Simulation summary

PBEsol predicts that cubic MnTiBa2O6 [Fm-3m, cubic] (remark: not the ground state) has a maximum site-projected spin moment of 2.581 Bohr magnetons.
PBE predicts that a nanosheet of monoclinic MoTiPdS6 [Cm, monoclinic] (3 layers) (remark: doubtful) has a vacuum work function of 5.7 eV.
PBE predicts that the (100) surface of In3NAs2 [Imm2] (6.0 Å film) has an IP of 5.0 eV.
PBEsol gives a (100) slab of tetragonal Si3C2Ge [I-4m2, tetragonal] (8.1 Å film) a vacuum work function of 4.6 eV.
HSE06@PBE predicts that a (11-20) slab of trigonal AlGa2As3 [P3m1, trigonal] (6.1 Å film) has an IP of 5.5 eV.
PBE predicts that a (100) slab of monoclinic NbHf3N4 [C2/m, monoclinic] (10.4 Å film) has a D(E) averaged from about 0.2 eV below to about 0.2 eV above E_F of 0.502 states/eV per atom.
GFN1-xTB (tight binding) gives a neutral Mo vacancy in WMo2TiSe8 [P-6m2] (36-atom cell) a D(E) averaged from about 0.4 eV below to about 0.4 eV above E_F of 0.561 states/eV per atom.
LDA gives a Cd atom occupying an Ag lattice site in hexagonal silver oxide [P-3m1, trigonal] (1 in 18) (remark: doubtful: it includes the strain energy of another functional's geometry) an energy of substitution of -1.5 eV.
WC predicts that a neutral Ta-site vacancy (site 1 of 2) in trigonal TaSi2C3 [P3m1, trigonal] (48-atom cell) has a D(E) averaged from about 0.4 eV below to about 0.4 eV above E_F of 0.174 states/eV per atom.
PBEsol gives a (001) thin film of HfC (hafnium carbide) (about 12 Å thick, with Nb for the outermost Hf) a D(E) averaged from about 0.2 eV below to about 0.2 eV above E_F of 0.177 states/eV per atom.
PBE predicts that a Zn atom occupying a Cu lattice site in tetragonal CuRbTe [P4/nmm, tetragonal] (under +1% of biaxial strain in the (001) plane, 1 in 8) has an energy of substitution of 0.2 eV.
SCAN gives a Ga atom occupying a Hg lattice site (next to 3 S and 1 Se) in monoclinic Zn3Hg2S2Se3 [Cm, monoclinic] (1 in 6) (remark: doubtful: the moment doesn't fit the electron count, so bands are partly filled on this k-mesh) a calculated gap between the highest occupied and lowest unoccupied levels of 0.000 eV.
HSE06@PBE predicts that a (110) slab of cubic boron phosphide (9.6 Å film) has an electron affinity (EA) of 4.7 eV.
PBEsol predicts that a B atom occupying a C lattice site (site 1 of 4) in rhombohedral ZrHf6C4N3 [R3m, rhombohedral] (8.33% B) has a D(E) averaged from about 0.4 eV below to about 0.4 eV above E_F of 0.212 states/eV per atom.
TASK gives triclinic ZnCd2Mg2S3Se2 [P1, triclinic] an electron effective mass m* of 0.26 m_0.
HSEsol gives trigonal PtCrTe2 [P-3m1, trigonal] a calculated energy gap of 0.0 eV.
PBEsol predicts that a (10-10) slab of trigonal ZnMg2O3 [P-3m1, trigonal] (10.4 Å film) has a mean nearest-neighbor separation of 1.991 angstrom, a vertical distance between the film's topmost and bottommost nuclei of 9.455 angstrom and a shortest nearest-neighbor distance of 1.872 angstrom.
PBE+D3(BJ) predicts that CsK2TeH [P4/mmm] has a frequency of the highest optical mode at Γ in the computed cell of 913.2 1/cm.
PBE predicts that hexagonal ZnMgO2 [P-6m2, hexagonal] has a calculated energy gap of 1.2 eV. Experiment gives ZnMgO2 (alloy, P63mc) a band gap of 4.5 eV (film).
PBE predicts that a (10-10) slab of trigonal Al4Li5 [P-3m1, trigonal] (3.8 Å film) has a calculated energy gap of 0.0 eV.
LDA gives a neutral interstitial H atom in hexagonal rhenium diboride (24-atom cell) a D(E) averaged from about 0.4 eV below to about 0.4 eV above E_F of 0.191 states/eV per atom.
SCAN gives a (110) slab of B1 lead sulfide (8.5 Å film) an electron affinity (EA) of 3.3 eV. Experimentally, PbS (Fm-3m) has an electron affinity of 4.6 eV (300 K).
PBE predicts that a (100) slab of orthorhombic Cs2Se3 [Cmc21, orthorhombic] (12.2 Å film) has a calculated energy gap of 0.9 eV.
r²SCAN predicts that neutral antisite Ta on the Al sublattice (site 2 of 5) in trigonal Al10WTa [P312, trigonal] (36-atom cell) has a D(E) averaged from about 0.4 eV below to about 0.4 eV above E_F of 0.226 states/eV per atom.